marcasite-type RuAs$_{2}$ (space group #58) / PBEsol / unit cell dimension a 5.431 angstrom / length of lattice vector b 6.171 angstrom / lattice parameter c 2.967 angstrom / calculated density 8.381 g/cc / mean nearest-neighbour distance 2.434 angstrom / minimum distance from Ru to its nearest neighbors 2.434 angstrom; vs expt.: a = 5.41, b = 6.17 Å (on the paper's own axes), density 8.25 g/cm³ (marcasite, from X-ray cell)
YGaN$_{2}$ (yttrium gallium nitride) (space group #156), biaxial ε$_{∥}$ = -0.75%, (11$\bar{2}$0) plane / PBEsol / unit cell dimension a 3.507 angstrom / lattice parameter c 5.409 angstrom / calculated density 5.338 g/cc / mean nearest-neighbour distance 2.012 angstrom / minimum distance from N to its nearest neighbors 1.911 angstrom / maximum distance from N to its first-shell neighbors 2.303 angstrom
ScInAlN$_{3}$ (scandium indium aluminum nitride) (space group #156), ε_[0001] = +2%, uniaxial / PBEsol / unit cell dimension a 3.108 angstrom / lattice parameter c 7.753 angstrom / calculated density 5.856 g/cc / mean nearest-neighbour distance 2.177 angstrom / minimum distance from In to its nearest neighbors 2.282 angstrom / maximum distance from In to its first-shell neighbors 2.317 angstrom
O3-NaScO2 (space group R-3m), -1% biaxial strain in the (0001) plane / PBEsol / unit cell dimension a 3.115 angstrom / lattice parameter c 16.32 angstrom / calculated density 3.632 g/cc / mean nearest-neighbour distance 2.188 angstrom / minimum distance from O to its nearest neighbors 2.113 angstrom / maximum distance from O to its first-shell neighbors 2.113 angstrom; vs expt.: unstrained NaScO2 (R-3m): a = 3.166, c = 16.27 Å (diffraction)
Cd2SSe (space group P-4m2), +1% uniaxial strain along [001] / PBEsol / unit cell dimension a 4.199 angstrom / lattice parameter c 6.017 angstrom / calculated density 5.258 g/cc / mean nearest-neighbour distance 2.562 angstrom / minimum distance from Se to its nearest neighbors 2.625 angstrom / maximum distance from Se to its first-shell neighbors 2.625 angstrom
RhAl$_{3}$ intermetallic (space group #221) / PBEsol / unit cell dimension a 3.843 angstrom / calculated density 5.377 g/cc / mean nearest-neighbour distance 2.718 angstrom
2H-CuInO$_{2}$ (space group #194), at a pressure of 4 GPa / PBEsol / unit cell dimension a 3.264 angstrom / lattice parameter c 11.51 angstrom / calculated density 6.574 g/cc / mean nearest-neighbour distance 1.901 angstrom / minimum distance from Cu to its nearest neighbors 1.813 angstrom / maximum distance from Cu to its first-shell neighbors 1.813 angstrom
α-Ta$_{2}$C, ε_[0001] = +2%, uniaxial / PBEsol / unit cell dimension a 3.082 angstrom / lattice parameter c 5.019 angstrom / calculated density 15.04 g/cc / mean nearest-neighbour distance 2.183 angstrom / minimum distance from Ta to its nearest neighbors 2.183 angstrom / maximum distance from Ta to its first-shell neighbors 2.183 angstrom; vs expt.: unstrained Ta2C (P-3m1): density 15 g/cm³; unstrained Ta2C (anti-CdI2 type, P-3m1): a = 3.104, c = 4.939 Å (neutron powder diffraction)
ordered Mg$_{0.5}$Zn$_{0.5}$O (space group #160), biaxial ε$_{∥}$ = +0.75%, (0001) plane / PBEsol / unit cell dimension a 3.255 angstrom / lattice parameter c 15.60 angstrom / calculated density 4.234 g/cc / mean nearest-neighbour distance 1.973 angstrom / minimum distance from Zn to its nearest neighbors 1.971 angstrom / maximum distance from Zn to its first-shell neighbors 1.990 angstrom
CaHg intermetallic (space group #166) / PBEsol / unit cell dimension a 5.267 angstrom / lattice parameter c 6.445 angstrom / calculated density 7.742 g/cc / mean nearest-neighbour distance 3.223 angstrom / mean Hg–neighbor distance (8 nearest neighbors) 3.225 angstrom
α-MoB$_{2}$ (space group #191), at a pressure of 20 GPa / PBEsol / unit cell dimension a 2.971 angstrom / lattice parameter c 3.205 angstrom / calculated density 7.966 g/cc / mean nearest-neighbour distance 1.926 angstrom / minimum distance from Mo to its nearest neighbors 2.348 angstrom / maximum distance from Mo to its first-shell neighbors 2.348 angstrom; vs expt.: MoB2 (C32, P6/mmm) at ambient pressure: a = 3.04, c = 3.07 Å; MoB2 (hexagonal, P6/mmm) at ambient pressure: density 8 g/cm³
B19 WIr / PBEsol / unit cell dimension a 4.441 angstrom / length of lattice vector b 2.756 angstrom / lattice parameter c 4.807 angstrom / calculated density 21.22 g/cc / mean nearest-neighbour distance 2.712 angstrom / minimum distance from W to its nearest neighbors 2.712 angstrom; vs expt.: a = 4.452, b = 2.76, c = 4.811 Å (on the paper's own axes)
rutile SnO2 (space group P42/mnm), at 8 GPa / PBEsol / unit cell dimension a 4.699 angstrom / lattice parameter c 3.199 angstrom / calculated density 7.084 g/cc / mean nearest-neighbour distance 2.033 angstrom / minimum distance from O to its nearest neighbors 2.033 angstrom / maximum distance from O to its first-shell neighbors 2.055 angstrom; vs expt.: SnO2 (cassiterite, P42/mnm) at ambient pressure: density 6.992 g/cm³ (X-ray density); SnO2 (rutile, P42/mnm) at ambient pressure: a = 4.74, c = 3.19 Å
antifluorite Mg$_{2}$Si / PBEsol / unit cell dimension a 6.320 angstrom / calculated density 2.018 g/cc / mean nearest-neighbour distance 2.737 angstrom / minimum distance from Si to its nearest neighbors 2.737 angstrom / maximum distance from Si to its first-shell neighbors 2.737 angstrom; vs expt.: a = 6.339 Å (cubic C1), density 1.99 g/cm³ (antifluorite)
InAl$_{2}$As$_{3}$ (indium aluminum arsenide) (space group #119) / PBEsol / unit cell dimension a 4.113 angstrom / lattice parameter c 17.42 angstrom / calculated density 4.436 g/cc / mean nearest-neighbour distance 2.493 angstrom
SrGaSiH (space group P3m1) / PBEsol / unit cell dimension a 4.150 angstrom / lattice parameter c 4.851 angstrom / calculated density 4.279 g/cc / mean Si–neighbor distance (3 nearest neighbors) 2.447 angstrom; vs expt.: a = 4.188, c = 5.003 Å (diffraction)
Pt$_{2}$Al$_{3}$ intermetallic (space group #164), biaxial ε$_{∥}$ = -1.5%, (0001) plane / PBEsol / unit cell dimension a 4.144 angstrom / lattice parameter c 5.242 angstrom / calculated density 10.03 g/cc / mean nearest-neighbour distance 2.515 angstrom / minimum distance from Al to its nearest neighbors 2.507 angstrom / maximum distance from Al to its first-shell neighbors 3.031 angstrom; vs expt.: unstrained Pt2Al3 (hexagonal, P-3m1): a = 4.209 Å; unstrained Pt2Al3 (phase not stated): density 9.862 g/cm³ (phase stable below 1794 K, X-ray)
InGaAlP$_{3}$ (indium gallium aluminum phosphide) (space group #156) / PBEsol / unit cell dimension a 3.952 angstrom / lattice parameter c 9.723 angstrom / calculated density 3.844 g/cc / mean nearest-neighbour distance 2.386 angstrom / minimum distance from Ga to its nearest neighbors 2.365 angstrom / maximum distance from Ga to its first-shell neighbors 2.401 angstrom
Sc2GaN3 (space group I4/mmm) / PBEsol / unit cell dimension a 3.121 angstrom / lattice parameter c 13.13 angstrom / calculated density 5.233 g/cc / mean nearest-neighbour distance 2.151 angstrom
hcp Y (space group #194), at a pressure of 3 GPa / PBEsol / unit cell dimension a 3.512 angstrom / lattice parameter c 5.497 angstrom / calculated density 5.029 g/cc / mean nearest-neighbour distance 3.415 angstrom / minimum distance from Y to its nearest neighbors 3.415 angstrom / maximum distance from Y to its first-shell neighbors 3.512 angstrom; vs expt.: Y (P63/mmc) at ambient pressure: a = 3.648, c = 5.732 Å (literature value to which the La-Y film series was scaled); Y (α, hcp, P63/mmc) at ambient pressure: density 4.469 g/cm³
rock-salt CaO (space group #225) / PBEsol / unit cell dimension a 4.768 angstrom / calculated density 3.435 g/cc / mean nearest-neighbour distance 2.384 angstrom / mean Ca–neighbor distance (6 nearest neighbors) 2.384 angstrom; vs expt.: a = 4.811 Å, density 3.32 g/cm³ (293 K, approximate)
cubic Rb$_{2}$S, at a pressure of 2 GPa / PBEsol / unit cell dimension a 7.439 angstrom / calculated density 3.275 g/cc / mean nearest-neighbour distance 3.221 angstrom / minimum distance from S to its nearest neighbors 3.221 angstrom / maximum distance from S to its first-shell neighbors 3.221 angstrom / change in cell volume -8.808 %; vs expt.: Rb2S (C1, Fm-3m) at ambient pressure: density 2.912 g/cm³; Rb2S (antifluorite, Fm-3m) at ambient pressure: a = 7.65 Å
beta-SiC / PBEsol / unit cell dimension a 4.359 angstrom / calculated density 3.215 g/cc / mean nearest-neighbour distance 1.888 angstrom / minimum distance from Si to its nearest neighbors 1.888 angstrom / maximum distance from Si to its first-shell neighbors 1.888 angstrom; vs expt.: a = 4.358 Å (β), density 3.2 g/cm³ (β, powder)
zinc-blende ZnS / PBEsol / unit cell dimension a 5.356 angstrom / calculated density 4.213 g/cc / mean nearest-neighbour distance 2.319 angstrom / shortest Zn–X distance (X any atom) 2.319 angstrom; vs expt.: a = 5.409 Å (β, 300 K), density 4 g/cm³ (sphalerite, 298 K)